DFT results

## TaPd (space group P4/nmm), -3% biaxial strain in the (001) plane
PET-OMat-S (machine-learned potential) results
volume: 16.5 Å³ per atom

## GaAl3PAs3 (space group Amm2, #38), biaxially strained by +1.5% in the (001) plane
GFN1-xTB (tight binding) results
volume: 22.2 Å³ per atom

## Ba2CaO3 (space group Immm, #71)
rigid-ion Morse (force field) results
volume: 18.2 Å³ per atom

## MgAl2O4 (space group Imma, #74)
r²SCAN results
volume: 9.3 Å³ per atom
experimental value: MgAl2O4 (Fd-3m): volume = 9.42 Å³/atom (diffraction)

## BaLiBSe3 (space group C2/m), at 6 GPa
r²SCAN results
volume: 21.8 Å³ per atom

## Co3NiSi8 (space group Pm-3m, #221), biaxially strained by +1.5% in the (110) plane
PET-OMAD-S (machine-learned potential) results
volume: 12.8 Å³ per atom

## BaSr2CaSe2S2 (space group P2/m, #10)
r²SCAN+D3(BJ)-ATM results
volume: 29.3 Å³ per atom

## rhombohedral Sb2Te3, uniaxial strain ∥ [1-100]: +0.8%
optB88-vdW results
volume: 33.6 Å³ per atom
experimental value: unstrained Sb2Te3 (R-3m): volume = 31.24 Å³/atom (diffraction)